Calculated properties

(1 1 0) intermetallic CoNiAl2 surface [P4/mmm], 11.9 Å thick film / DFT-LDA / specific surface energy 2.14 J/m²
HfO2 (hafnium oxide), slab model of the (001) surface, roughly 8 angstroms thick / GGA-PBEsol / IP 5.25 eV
HfZrRu2Sb2 (hafnium zirconium ruthenium antimonide) [R3m] / GGA-PBE / density of states N(E) averaged over approximately EF ± 0.2 eV 1.292 states/eV per atom
SnSiO4 [I41md] / GGA-PBEsol / electron band mass 0.28 m₀
(0 1 0) monoclinic Cu2SnS3 surface, 16.9 Å thick film / DFT-LDA / specific surface energy 0.63 J/m²
rock salt MgS [Fm-3m], neutral Mg interstitial (Mg(i)), supercell of 54 atoms, under magnesium-rich conditions / PBE+D3 (remark: doubtful: it includes the strain energy of another functional's geometry) / ΔEf 5.62 eV
Sn3Ge5 (tin germanide) [P-43m] / GGA-PBEsol / density of states N(E) averaged over approximately EF ± 0.4 eV 0.067 states/eV per atom
CsMgBr3 (cesium magnesium bromide) [P63/mmc] / GGA-PBE / formation energy -1.93 eV/atom
TaMoS4 [Cm], sheet, 2 layers / PBE+D3(BJ) / mean nearest-neighbour (NN) spacing 2.424 angstrom / height difference Δz between the highest and lowest atoms 9.056 angstrom / average interlayer spacing 5.910 angstrom
BaSr2Nb3O9 (barium strontium niobium oxide) [P-3m1] / DFT-LDA / density of states N(E) averaged over approximately EF ± 0.4 eV 0.235 states/eV per atom
Ni2B (nickel boride) [I4/mcm] / GGA-PBE / atomic volume 8.8 Å³/atom [experimental value: volume 8.82 Å³/atom (diffraction)]
Mo3WS12 (molybdenum tungsten sulfide) [P4] / TPSS / electron band mass 0.37 m₀
WTeO6 [R-3], vanadium-on-Te substitution, biaxially strained by +1% in the ordered crystal's own (0001) plane, 1 out of 4 / GGA-PBE / a 5.223 angstrom / lattice parameter c 13.25 angstrom / mean dopant–neighbour distance over the 6 closest atoms 1.898 angstrom / relative change in volume per atom 0.500 %
TiPtSe4 (titanium platinum selenide) [P-3m1], Sb-on-Ti substitution (Sb(Ti)), 1/4 substitution / rev-vdW-DF2 / density of states N(E) averaged over approximately EF ± 0.4 eV 0.248 states/eV per atom
(1 1 0) LT-TiPtGe surface, 6.3 Å thick film / r2SCAN meta-GGA / specific surface energy 2.13 J/m²
(0 0 1) orthorhombic MnP surface, 8.8 Å thick film / SevenNet-l3i5 (machine-learned potential) / specific surface energy 1.75 J/m²
Mg4Ag5Cd [P4/mmm] / GGA-PBE / a 3.363 angstrom / lattice parameter c 16.53 angstrom / ρ 6.654 g/cm3 / mean nearest-neighbour (NN) spacing 2.884 angstrom / shortest interatomic distance 2.863 angstrom
(11-20) B2NP surface [R3m], 7.2 Å thick film / HSE06@PBE / IP 5.42 eV
CaMg2Sb2 (calcium magnesium antimonide), slab model of the (0001) surface, around 8 angstroms thick, outermost magnesium swapped out for lead / GGA-PBE / electron affinity χ 3.17 eV
TlIn2I3 (thallium indium iodide), ultrathin sheet / GGA-PBEsol / electron affinity χ 2.78 eV
Mg3Zn3S2Se3Te [Pm] / MACE-MPA-0 (machine-learned potential) / formation energy -0.94 eV/atom
Ge5Sn [P3m1], neutral vacancy on the Ge sublattice (V(Ge)) (site 4 of 5), supercell of 24 atoms, under tin-rich conditions / SCAN (remark: doubtful: it includes the strain energy of another functional's geometry) / ΔEf 2.67 eV
(0 1 0) GeSiC surface [Imm2], 6.8 Å thick film / PBE+D3(BJ) / density of states N(E) averaged over approximately EF ± 0.2 eV 0.173 states/eV per atom
β-GaAlO3, neutral vacancy on the O sublattice (V(O)) (next to 1 Al and 3 Ga), 30-atom supercell, elemental reference states / optB88-vdW (remark: doubtful: it includes the strain energy of another functional's geometry) / ΔEf 6.22 eV
In2GaAl2Sb5 (indium gallium aluminum antimonide) [Imm2], (1 0 0) slab, 9.1 Å thick film / PET-MAD-S 1.6+D3(BJ) (machine-learned potential) / specific surface energy 0.66 J/m²
In3GaSe4 (indium gallium selenide) [P3m1], neutral vacancy on the In sublattice (V(In)) (site 3 of 3), 32-atom supercell, elemental reference states / PBE+D3(BJ) (remark: doubtful) / ΔEf 2.54 eV
Li4Cu2AgAl [R-3m], (11-20) surface, 4.2 Å film / PET-OMat-S (machine-learned potential) / specific surface energy 0.53 J/m²
(11-20) In2GaSbAs2 surface [P3m1], 6.6 Å thick film / GGA-PBE / mean nearest-neighbour (NN) spacing 2.608 angstrom / vertical distance between the film's topmost and bottommost nuclei 4.929 angstrom / shortest interatomic distance 2.461 angstrom
(1 1 0) rock salt BaTe surface, 19.7 Å thick film / GGA-PBE / specific surface energy 0.56 J/m²
(11-20) CuPt-ordered In2AsSb surface, 4.4 Å thick film / vdW-DF-C09 / IP 4.90 eV
LuFeGaO4 (lutetium iron gallium oxide) [Cm] / r2SCAN meta-GGA / net magnetic moment μ 0.58 μ_B/atom
InGa3Se4 (indium gallium selenide) [Cm], ultrathin sheet, number of layers: 2 / r2SCAN+D3(BJ) / cleavage energy Ecl 0.26 J/m²